{"formula": "trigonal Bi3Na3Se4S2", "sg": "P-3m1", "xc": "G0W0 with spin-orbit coupling", "calculated band gap [eV]": 1.13}
{"formula": "Ni5Pt3", "sg": "P3m1", "xc": "GGA-PBEsol", "total magnetic moment per atom [μB per atom]": 0.53}
{"formula": "monoclinic NbTlO3(100)", "sg": "P2_1/c", "case": "against: water", "xc": "band alignment (HSE06, as a correction to r2SCAN+rVV10)", "CBM energy above the H⁺/H₂ level at pH 7 (HSE06) [eV]": 1.92, "depth of the valence band edge below the water oxidation level at pH 7 with the HSE06 hybrid functional [eV]": 0.08, "HSE06 limiting driving force for water splitting at pH 7 on the most stable surface [eV]": 0.08}
{"formula": "rhombohedral SrSiF6", "sg": "R-3", "xc": "G0W0 from r2SCAN (with r2SCAN's spin-orbit coupling added)", "calculated direct bandgap Eg,dir (G0W0 with SOC) [eV]": 12.95, "calculated energy of the minimum direct gap above Eg in G₀W₀ with SO coupling [eV]": 0.00}
{"formula": "trigonal ordered Cs1.5K0.5TeO3", "sg": "P-3", "xc": "r2SCAN+rVV10, without spin-orbit coupling, averaged at 300 K, over all directions", "average effective mass of holes [m_0]": 2.52}
{"formula": "rhombohedral Al28SiC20", "sg": "R-3", "xc": "r²SCAN", "heat of formation [eV/atom]": -0.18}
{"formula": "FrRbS", "sg": "R-3m", "xc": "rev-vdW-DF2", "heat of formation [eV/atom]": -1.04}
{"formula": "MoSiO2(PO4)", "sg": "C2/c", "xc": "r2SCAN+U+rVV10", "total magnetic moment per atom [μB per atom]": 0.00}
{"formula": "orthorhombic AlLaCaO4", "sg": "Pnma", "xc": "HSE", "calculated minimum vertical gap between the valence and conduction bands [eV]": 5.40, "theoretical density [g/cm3]": 4.27, "E_hull (compound itself excluded from the hull) [meV atom⁻¹]": 4}
{"formula": "orthorhombic NiLaSi2(111)", "sg": "Cmcm", "case": "no spin", "xc": "LDA", "surface energy [J m-2]": 1.58}
{"formula": "triclinic W15LuO48", "sg": "P1", "xc": "r2SCAN+U", "heat of formation [eV/atom]": -2.16}
{"formula": "tetragonal SrO2", "sg": "I4/mmm", "xc": "r²SCAN", "theoretical density [g/cm3]": 4.76, "E_hull (compound itself excluded from the hull) [meV atom⁻¹]": 9, "atomization energy per atom [eV/atom]": 4.58, "experiment": "density = 4.71 g/cm³ (tetragonal, X-ray density)"}
{"formula": "Li2Ba2Mg2Al2GeSiN8", "sg": "P-4", "xc": "r2SCAN+U, at the ground state's structure", "predicted Ce³⁺ 5d level position below the host CBM [eV]": 0.95}
{"formula": "rhombohedral Th3Sr2Na2N6", "sg": "R-3m", "xc": "r2SCAN+rVV10", "heat of formation [eV/atom]": -1.33}
{"formula": "monoclinic Zr6Hf6Mg2CaLi18N24", "sg": "C2/m", "xc": "r²SCAN", "heat of formation [eV/atom]": -1.37}
{"formula": "cubic SnPtGe", "sg": "F-43m", "xc": "r²SCAN", "bulk elastic modulus [GPa]": 116}
{"formula": "HfPd2Zn", "sg": "Fm-3m", "case": "neutral Zn vacancy", "xc": "r²SCAN", "change in total cell magnetization due to one vacancy [μ_B]": 0.00}
{"formula": "orthorhombic Ga3RbO5", "sg": "Pbcm", "case": "H_i center", "xc": "the study of a defect (r2SCAN, against HSE06's band edges)", "energy of formation of the defect with the Fermi energy at the gap centre, in the growth limit that favours it [eV]": -0.06}
{"formula": "tetragonal Cd8Hg22GdLiS32", "sg": "P-42m", "xc": "r2SCAN+rVV10", "remark": "the magnetic order is undecided", "total magnetic moment per atom [μB per atom]": 0.11}
{"formula": "La6Nd4Ir23", "sg": "C2/m", "case": "(201) surface, slab: large", "xc": "r²SCAN", "meta-GGA (r2SCAN) adsorption energy for *N [eV]": -1.38, "meta-GGA (r2SCAN) adsorption energy for *O [eV]": -1.08, "nitrogen adsorption energy minus oxygen adsorption energy with the r2SCAN meta-GGA functional [eV]": -0.30}
{"formula": "rhombohedral HfThCN", "sg": "R3m", "xc": "r²SCAN", "total magnetic moment per atom [μB per atom]": 0.00}
{"formula": "triclinic Al2Ge5O13", "sg": "P-1", "xc": "HSE", "calculated band gap [eV]": 4.83}
{"formula": "monoclinic FeLi2O3", "sg": "C2/m", "xc": "r2SCAN+U", "atomic volume [Å^3/atom]": 8.5}
{"formula": "Sr4Ag3As4", "sg": "P63/mmc", "xc": "r²SCAN", "heat of formation [eV/atom]": -0.95}
{"formula": "Y2(CN2)3", "sg": "C2/m", "xc": "r²SCAN", "heat of formation [eV/atom]": -0.94}
{"formula": "rhombohedral Sn2TlCd2Ni6(0001)", "sg": "R-3m", "xc": "RPBE", "Ead of H using RPBE [eV]": -0.67}
{"formula": "orthorhombic InS", "sg": "Pnnm", "xc": "HSE", "calculated minimum vertical gap between the valence and conduction bands [eV]": 2.55, "experiment": "smallest direct gap = 2.58 eV (orthorhombic, single crystal, 10 K, optical absorption)"}
{"formula": "cubic YBa7F17(331)", "sg": "F-43m", "xc": "r²SCAN", "surface energy [J m-2]": 0.47}
{"formula": "orthorhombic Be4Ni3Co2Si2", "sg": "Immm", "xc": "r²SCAN", "theoretical density [g/cm3]": 5.97, "E_hull (compound itself excluded from the hull) [meV atom⁻¹]": 64, "atomization energy per atom [eV/atom]": 4.76, "Fermi-level density of states [per eV per atom]": 0.36}
{"formula": "NaLaTa2O7", "sg": "Imma", "case": "(100) surface", "xc": "GGA-PBEsol", "surface energy [J m-2]": 1.17}
{"formula": "orthorhombic Cd3TeS2", "sg": "Fdd2", "xc": "r2SCAN+rVV10", "atomic volume [Å^3/atom]": 27.9}
{"formula": "tetragonal InZr4Sc4", "sg": "I4/mmm", "case": "face: (0 0 1)", "xc": "a learned potential, on slabs that it relaxed and DFT didn't", "Wulff-averaged surface energy from slabs optimized by a machine learning interatomic potential without DFT relaxation [J m-2]": 1.62, "fractional contribution of the dominant facet family to the Wulff surface area, using MLFF-relaxed rather than DFT-relaxed slabs [%]": 33, "flatness of the Wulff construction from slabs optimized with a machine-learned interatomic potential and not with DFT": 1.01, "equilibrium crystal shape (ECS) elongation from MLFF-relaxed slabs without DFT relaxation": 1, "Wulff shape sphericity (MLIP-relaxed slabs, no DFT relaxation)": 0.96, "area fraction of {001} facets in the Wulff shape (MLIP-relaxed slabs, no DFT relaxation) [%]": 12}